First-principles data

[DFT-PBE] orthorhombic nickel germanide, +0.8% biaxial strain parallel to (010) (remark: doubtful): strain energy = 0.888 meV atom⁻¹
[LAK] Ti3Sn (Cmcm), +2% uniaxial strain along [010], other dimensions held: calculated band gap Eg = 0.0 eV
[SevenNet-l3i5 (machine-learned potential)] monoclinic SnSi4Ge5 (Cm, #8), uniaxial strain ε = +1.5% along [001]: strain energy = 1.495 meV atom⁻¹, stress along the uniaxial loading direction (positive for tension) = 1.393 GPa
[DFT-PBE] Nb2CN (P-3m1), +2% biaxial strain in the (0001) plane: calculated band gap Eg = 0.0 eV
[HSE06@PBE] monoclinic Mg4CdZnAs4 (Pm, #6): calculated Eg (direct) = 1.137 eV
[PBE0@PBE] GeSi2O6 (C222), +1% uniaxial strain along [010]: calculated band gap Eg = 7.3 eV
[DFT-PBEsol] rhombohedral FeCo2 (R3m, #160), -1.5% biaxial strain parallel to (10-10): average volume per atom = 11 Å³ per atom
[DFT-PBEsol] rhombohedral MgZnSn2O6 (R3, #146), +1.2% biaxial strain parallel to (0001): electron effective mass m* = 0.23 m_0
[PET-OMAD-S (machine-learned potential)] orthorhombic In8AsPSb6 (Imm2, #44), uniaxial strain ε = -0.75% along [100]: strain energy = 0.337 meV atom⁻¹, stress along the uniaxial loading direction (positive for tension) = -0.445 GPa
[SevenNet-l3i5 (machine-learned potential)] trigonal CaMg2Sb2 (P-3m1, #164): average volume per atom = 29 Å³ per atom; vs observed: volume 28.51 Å³/atom (diffraction)
[DFT-PBEsol] Al5PAs4 (I-4m2): calculated Eg (direct) = 1.528 eV
[DFT-PBEsol] tetragonal ScInAl2N4 (P-42m, #111) (remark: doubtful): orientationally averaged effective hole mass (harmonic average) = 1.676 m_0
[r²SCAN+rVV10] half-Heusler TiCoAs (F-43m, #216), P = 5 GPa: average volume per atom = 14 Å³ per atom
[DFT (LDA)] rhombohedral InAlBi2 (R-3m, #166): electronic density of states near the Fermi level (within about 0.2 eV) = 0.621 states/eV per atom, average Fermi velocity = 8.089 10⁵ m/s
[DFT-PBEsol] PtCu3 (C2/m), -1.5% biaxial strain in the (100) plane: electronic density of states near the Fermi level (within about 0.2 eV) = 0.379 states/eV per atom, average Fermi velocity = 6.471 10⁵ m/s, strain energy = 6.806 meV atom⁻¹, mean in-plane stress σ∥ (positive = tensile) = -5.762 GPa
[MACE-MPA-0 (machine-learned potential)] orthorhombic TiTaSi4 (Amm2, #38), +1.5% biaxial strain parallel to (001): strain energy = 7.662 meV atom⁻¹, mean in-plane stress σ∥ (positive = tensile) = 5.531 GPa
[PBE0@PBE] monoclinic WMo3S5Se3 (Pm, #6), under +4.5% shear between [010] and [001]: calculated Eg (direct) = 2.341 eV
[DFT-PBE] Ca2Si (Fm-3m): Poisson's ratio from the Hill-averaged bulk and shear moduli = 0.227, vL (polycrystal) = 5.989 km/s, transverse elastic wave velocity in the polycrystal = 3.561 km/s, elastic Debye temperature θD = 375.1 K
[PET-MAD-S 1.6 (machine-learned potential)] InSi2SbO8 (I-4m2): elastic modulus C44 = 97.17 GPa, Poisson's ratio from the Hill-averaged bulk and shear moduli = 0.292, vL (polycrystal) = 7.848 km/s, transverse elastic wave velocity in the polycrystal = 4.254 km/s, elastic Debye temperature θD = 641.4 K
[DFT-PBE] rhombohedral Sn4Si (R-3m, #166): calculated band gap Eg = 0.0 eV
[DFT-PBEsol] YScAuGa (P-43m): average volume per atom = 20 Å³ per atom
[DFT (LDA)] trigonal MgHgZnS3 (P3m1, #156), biaxially strained by -2.4% in the (0001) plane, cell otherwise fixed: strain energy = 12.88 meV atom⁻¹, mean in-plane stress σ∥ (positive = tensile) = -3.948 GPa
[DFT (LDA)] cubic TiMoCo4 (F-43m, #216): ΔEf = -0.2 eV per atom
[DFT-PBEsol] CdAg (Pm-3m), on the lattice of MgAg: average nearest-neighbour interatomic distance = 2.842 Å, mean Cd-site bond distance (CN = 8) = 2.842 Å
[DFT-r2SCAN] molybdenum ditelluride (MoTe2), atomically thin sheet, +1.6% in-plane uniaxial strain perpendicular to the shortest lattice vector, other dimensions fixed: strain energy = 2.182 meV atom⁻¹, in-plane uniaxial stress (+ tensile, − compressive) = 1.332 N/m
[DFT-r2SCAN] BaCd2P2 (P-3m1), at 6 GPa (remark: doubtful): electron effective mass m* = 0.18 m_0
[SCAN] rhombohedral GePbCSn (R3m, #160): electronic density of states near the Fermi level (within about 0.2 eV) = 0.191 states/eV per atom, average Fermi velocity = 5.162 10⁵ m/s
[DFT-PBEsol] Na2YS2F (Cmmm), on the lattice of Na2YSe2F: elastic Debye temperature θD = 335.1 K
[optB88-vdW] trigonal HfSnS2Se2 (P3m1, #156), +1% biaxial strain parallel to (0001): average volume per atom = 25 Å³ per atom
[DFT-PBEsol] tetragonal KYSi2O6 (I-42m, #121): average volume per atom = 9 Å³ per atom
[DFT-PBE] MgSn5O6, atomically thin sheet: calculated band gap Eg = 2.8 eV
[DFT (LDA)] trigonal NbMoS4 (P-3m1, #164), -0.8% biaxial strain parallel to (0001) (remark: doubtful: the average over energy may be far from the value at the Fermi level itself, and can even change the other way): electronic density of states near the Fermi level (within about 0.4 eV) = 0.352 states/eV per atom